With r2SCAN+D3(BJ), we obtain for a neutral titanium vacancy (site 1 of 3) in rubidium hexatitanate (Rb2Ti6O13) [C2/m] (42-atom cell, chemical potentials of the pure elements) (remark: doubtful: it includes the strain energy of another functional's geometry) a ΔEf of 13.9 eV. With r2SCAN+SOC, we obtain for MgZr3Ti2 [P4/mmm] an average DOS within approximately ±0.4 eV of the Fermi level of 1.038 states/eV per atom. Calculations on a substitutional chlorine impurity at the nitrogen site in Mn7PdN2 [P4/mmm] (1 out of 8) with r²SCAN yield an a-axis length of 4.044 Å, a unit-cell parameter c of 8.069 Å, a mean distance between the dopant and its 6 nearest neighbours of 2.199 Å and a relative change in mean atomic volume of 3.629 %. Calculations on a substitutional indium impurity at the aluminum site in Zn3Al [I4/mmm] (1 out of 8) with r2SCAN+D3(BJ) yield an energy of substitution of 0.4 eV. With r2SCAN+D3(BJ), we obtain for Al substituting for Zr in ZrTiSe4 [P2/m] (1 in 4) an average DOS within approximately ±0.4 eV of the Fermi level of 0.209 states/eV per atom. Calculations on a (110) slab of TiTaIr2 [P4/mmm] (film 10.2 angstroms in thickness) with HSE yield a calculated VBM–CBM gap of 0.0 eV. With TASK, we obtain for Ag substituting for Al in NbRu2Al [Fm-3m] (12.5% Ag) an average DOS within approximately ±0.4 eV of the Fermi level of 0.328 states/eV per atom. With BEEF-vdW, we obtain for a substitutional niobium impurity at the scandium site (next to 6 Ag, 2 Bi and 6 Sc) in Sc6Ag5Bi [C2/m] (1 out of 12) (remark: doubtful: it includes the strain energy of another functional's geometry) an energy of substitution of 1.6 eV. With GGA-PBEsol, we obtain for a neutral copper vacancy in Pd7Cu [Fm-3m] (supercell of 32 atoms, under palladium-rich conditions) (remark: doubtful) a ΔEf of 1.3 eV. With GGA-PBEsol, we obtain for a (11-20) slab of Nb2CuCS2 [P3m1] (film 10.0 angstroms in thickness) a γ_surf of 1.6 J/m². With optB88-vdW, we obtain for a neutral sulfur vacancy (site 1 of 5) in Hf2Zr2TaS10 [P-3m1] (45-atom cell, chemical potentials of the pure elements) (remark: doubtful: it includes the strain energy of another functional's geometry) a ΔEf of 3.8 eV. Calculations on FeCoNi3 [Cm] with MACE-MPA-0 (machine-learned potential) yield a volume per atom of 11 A^3/atom. With HSE03, we obtain for TaNb2CN2 [P-6m2] an average DOS within approximately ±0.4 eV of the Fermi level of 0.291 states/eV per atom. With GGA-PBEsol, we obtain for Pd8Zn3P2 [Cmmm] an average DOS within approximately ±0.4 eV of the Fermi level of 0.259 states/eV per atom. Calculations on Pt5Ni7 [C2/m] with MEAM (force field) yield a bulk modulus K of 222 GPa. With PET-OMat-S (machine-learned potential), we obtain for a neutral magnesium vacancy in MgZn2S2Se [Cm] (36-atom cell, chemical potentials of the pure elements) a ΔEf of 5.0 eV. With TM, we obtain for Pd3Ag2Al [C2/m] an average DOS within approximately ±0.4 eV of the Fermi level of 0.271 states/eV per atom. Calculations on the (100) surface of Y3Ni2Si2 [Immm] (10.0 Å film) with r²SCAN yield a γ_surf of 1.6 J/m². With AM05, we obtain for a (11-20) slab of InGa3PAs3 [R3m] (film 4.0 angstroms in thickness) an EA of 3.4 eV. With HSE, we obtain for a neutral nitrogen vacancy (site 3 of 3) in B3N2P [C222] (calculated in a cell of 24 atoms) a calculated energy gap between occupied and unoccupied states of 0.000 eV. Calculations on W3Mo2S5Se5 [Cm] with MACE-MPA-0+D3(BJ) (machine-learned potential) yield a lowest Γ-point phonon frequency excluding acoustic modes (imaginary reported as negative) of 51.88 1/cm. With r²SCAN, we obtain for neutral antisite indium on the gallium sublattice in InGaN2 [P-4m2] (calculated in a cell of 32 atoms) a mean radial shift ⟨Δr⟩ of the defect's first neighbours (negative if inward) of 0.150 Å and a maximum host-atom displacement Δr_max of 0.155 Å. Calculations on In3GaS4 [Pm] with DD-RSH-CAM yield a calculated maximum gap around the Fermi energy of 2.909 eV and a calculated energy gap between occupied and unoccupied states of 2.909 eV. Calculations on Ba2CuNi3P8 [P-4m2] with PBEsol+DMFT yield a largest long-lived d-shell local moment in the paramagnetic state of 0.053 μ_B, a largest instantaneous d-shell moment m_inst of 0.978 μ_B and a quasiparticle mass enhancement of 1.132. Calculations on the (010) surface of Ag5BiTe6 [C2/m] (12.4 Å film) with HSE yield a calculated VBM–CBM gap of 0.0 eV. Calculations on W2MoGe2Si4 [I4mm] with GGA-PBEsol yield a lowest Γ-point phonon frequency excluding acoustic modes (imaginary reported as negative) of 106.5 1/cm. With r²SCAN, we obtain for a neutral nickel vacancy in Pt3NiAl4 [P4/mmm] (32-atom cell, chemical potentials of the pure elements) a ΔEf of 0.9 eV. With MGGAC, we obtain for a substitutional antimony impurity at the silicon site in barium orthothiosilicate (Ba2SiS4) [Ama2] (1 out of 4) a total spin magnetic moment of the cell of 1 μ_B and a largest local spin magnetic moment μ_spin of 0.197 μ_B. Calculations on In7GaTe4Se4 [Pm] with r2SCAN+D3(BJ) yield an E_f of -0.5 eV per atom. With GGA-PBEsol, we obtain for FeSi-type RuGe (remark: doubtful: the gap is so narrow that the bands may be crossed or inverted) a calculated VBM–CBM gap of 0.1 eV. Experiment gives RuGe (P213) a band gap of 0.15 eV (B20 cubic, ceramic, electrical resistivity). With r2SCAN+rVV10, we obtain for a (100) slab of AuAsO3 [C2/m] (film 9.7 angstroms in thickness) (remark: doubtful: it includes the strain energy of another functional's geometry) a γ_surf of 0.8 J/m². Calculations on a (100) slab of YZnRhGe2 [I-4m2] (film 6.0 angstroms in thickness) with GGA-PBEsol yield a calculated VBM–CBM gap of 0.0 eV.